| crystal | space group | case | functional | remark | result | experiment |
|---|---|---|---|---|---|---|
| ScTiCu2 | Pmma | - | DFT-r2SCAN | doubtful: it includes the strain energy of another functional's geometry | enthalpy of formation -0.15 eV per atom | - |
| Heusler VFe2Al | - | - | DFT-PBEsol | - | enthalpy of formation -0.46 eV per atom | - |
| monoclinic Ta6O | C2/m, No. 12 | -2.4% biaxial strain in the (001) plane | DFT-HSE06 | - | density of states N(E) averaged over approximately EF ± 0.2 eV 0.383 states/eV per atom; strain energy per atom 22.44 meV atom⁻¹; mean in-plane stress (negative in compression) -9.599 GPa | - |
| tetragonal MoZn2Al | P4/mmm, No. 123 | - | DFT-r2SCAN | - | crystallographic density Dx 7.410 g cm⁻³; nearest-neighbor distance averaged over all atoms 2.661 angstrom; lattice constant a 3.764 angstrom; length of lattice vector c 4.013 angstrom; avg. NN distance at the Mo site (12 neighbors) 2.721 angstrom | - |
| NbRuMo4 | Cmmm | - | DFT-PBEsol | - | ρ(300 K) 21.7 μΩ-cm | - |
| Ba2WO4 | I4/mmm | - | DFT-r2SCAN | - | cell volume per atom 15.5 Å^3/atom | - |
| trigonal Be3Hg5S6Se2 | P3m1, No. 156 | - | DFT-PBEsol | - | cell volume per atom 21.6 Å^3/atom | - |
| rhombohedral GaAlO3 | R3m, No. 160 | at 1.5 GPa | HSE06+D3(BJ) | - | computed smallest direct gap 4.386 eV | GaAlO3 (alloy, R-3c): band gap 6.45 eV (film, XPS energy-loss onset) |
| tetragonal LaMnGe | P4/nmm, No. 129 | - | PBEsol+SOC | - | computed band-gap energy 0.00 eV | - |
| rhombohedral HgAl4Sb4S | R3m, No. 160 | - | DFT-PBEsol | - | wavenumber of the lowest-lying optical phonon at the Brillouin zone centre (negative if imaginary) 22.84 1/cm | - |
| tetragonal LaCuGa2Al4 | P4/mmm, No. 123 | on the lattice of LaAuGa2Al4 | DFT-PBEsol | - | ab-plane electron-phonon resistivity at 300 K 21.45 μΩ-cm; phonon contribution to the c-axis resistivity at 300 K 32.01 μΩ-cm; electron-phonon coupling parameter 0.319; electron mean free path λ (300 K) 10.11 nm | - |
| rhombohedral Ta2W4Mo | R-3m, No. 166 | -0.8% uniaxial strain along [0001] | DFT-r2SCAN | - | cell volume per atom 16.3 Å^3/atom | - |
| Li2TaBiO6 | R3 | - | MACE-MPA-0 (machine-learned potential) | - | wavenumber of the lowest-lying optical phonon at the Brillouin zone centre (negative if imaginary) 131.0 1/cm | - |
| rhombohedral YWN3 | R3c, No. 161 | - | DFT-r2SCAN | - | cell volume per atom 12.2 Å^3/atom | - |
| triclinic In2SnS5 | P1, No. 1 | - | DFT-r2SCAN | - | computed band-gap energy 1.84 eV | - |
| Cd2SeTe | Pmc21 | - | DFT-PBEsol | - | wavenumber of the lowest-lying optical phonon at the Brillouin zone centre (negative if imaginary) 28.36 1/cm; direction-averaged lattice contribution to the thermal conductivity at 300 K 3.903 W/mK; isotopically pure lattice thermal conductivity κ_pure at 300 K, averaged over x, y and z 3.936 W/mK | - |